First-principles data

Mg4Cd2Te5Se in P1, No. 1 / DFT-LDA / volume per atom: 31.4 Å³/atom
Hg4SeTe3 in Pm, No. 6 / PBEsol+D3 / volume per atom: 32.4 Å³/atom
La6IrO12 in R-3, No. 148, +0.8% [0001] uniaxial strain / r2SCAN meta-GGA / volume per atom: 16.1 Å³/atom
PdPt2Sb2 in R-3m, No. 166, +2% [1-100] uniaxial strain / AM05 / volume per atom: 19.7 Å³/atom
Ti6N in P-31m, No. 162, biaxially strained by +1.5% in the (0001) plane / GFN1-xTB (tight binding) / volume per atom: 15.8 Å³/atom
ZrSnO4 in I-4m2, No. 119, biaxially strained by +2.4% in the (001) plane / TM / volume per atom: 14.5 Å³/atom
PbCdS2 in Amm2, No. 38 / r2SCAN+rVV10 / volume per atom: 23.6 Å³/atom
SnGe5Si2 in P3m1, No. 156 / PET-OMat-S (machine-learned potential) / volume per atom: 24.3 Å³/atom
In5NP2As2 in R3m, No. 160, P = 4 GPa / PET-MAD-S 1.6+D3(BJ) (machine-learned potential) / volume per atom: 23.0 Å³/atom
CsAgSnCl6 in P312, No. 149 / rSCAN / volume per atom: 34.4 Å³/atom
monoclinic AlNbO4 in C2/m, +2% biaxial strain in the (001) plane / SOGGA / volume per atom: 12.0 Å³/atom
FeCoNiPt in Pmmm / EAM (force field) / volume per atom: 11.7 Å³/atom
GeSiC in Imm2, No. 44, +1.5% [100] uniaxial strain / WC / volume per atom: 14.3 Å³/atom
Al2NP in Pmc2_1, No. 26 / WC / volume per atom: 14.9 Å³/atom
SrZn2Al2 in I4/mmm, No. 139 / r2SCAN meta-GGA / volume per atom: 20.3 Å³/atom
AuAgSn4 in P2/m / PET-OMAD-S (machine-learned potential) / volume per atom: 24.8 Å³/atom
Pb3S2Se in Immm, No. 71 / MS1 / volume per atom: 27.6 Å³/atom
AgI (silver iodide) in Fm-3m, No. 225 / r2SCAN meta-GGA / volume per atom: 28.7 Å³/atom; vs measured: AgI (P6mm): volume 34.45 Å³/atom (diffraction)
Cu3Si (tricopper silicide) in Cmmm, No. 65 / MACE-MPA-0 (machine-learned potential) (remark: doubtful: it relaxed to a cell whose proportions differ from the given one's by over 8%) / volume per atom: 12.1 Å³/atom
Li3MgLa2Pd4 in C222, No. 21 / GGA-PBEsol / volume per atom: 19.5 Å³/atom
NaSe (sodium diselenide) in Immm, No. 71 / GGA-PBEsol / volume per atom: 24.7 Å³/atom
Ca8Cu3Ag in P422, No. 89 / r2SCAN meta-GGA / volume per atom: 29.2 Å³/atom
MgLuCu2 in Fm-3m / HSE06 hybrid DFT / volume per atom: 17.9 Å³/atom
ThTeF2 in Pmmn, No. 59, -1.6% [001] uniaxial strain / HSE06 hybrid DFT / volume per atom: 19.2 Å³/atom
paraelectric barium aluminate / r2SCAN meta-GGA / volume per atom: 14.9 Å³/atom; vs measured: volume 14.88 Å³/atom (diffraction)
BaCu2O2 in I41/amd, at 3 GPa / rigid-ion Morse (force field) (remark: doubtful: it relaxed to a cell whose proportions differ from the given one's by over 8%) / volume per atom: 15.2 Å³/atom; vs measured: BaCu2O2 (I41/amd) at ambient pressure: volume 16.48 Å³/atom (diffraction)
NbRu2Mo3 in Amm2, No. 38 / PET-OMAD-S (machine-learned potential) / volume per atom: 15.1 Å³/atom
MgHg2ZnSe4 in R3m, +1.6% uniaxial strain along [0001] / DFT-LDA / volume per atom: 26.1 Å³/atom
Cd2AgInS4 in Cm / GGA-PBEsol / volume per atom: 24.4 Å³/atom
Au4Si in I-42m / r2SCAN meta-GGA / volume per atom: 18.0 Å³/atom
zinc-blende ZnS in F-43m, +1.6% biaxial strain in the (110) plane / Stillinger-Weber (force field) / volume per atom: 20.1 Å³/atom; vs measured: unstrained ZnS (F-43m): volume 19.09 Å³/atom (diffraction)
InAl2N3 in P3m1, No. 156, P = 3 GPa / PET-OMAD-S (machine-learned potential) / volume per atom: 11.9 Å³/atom